Formula	Theory	Magnetic moment [μB/atom]	experimental value
L10 FePd	r²SCAN	1.75	Fe0.5Pd0.5 (alloy, Fm-3m): saturation moment per atom = 1.586 μB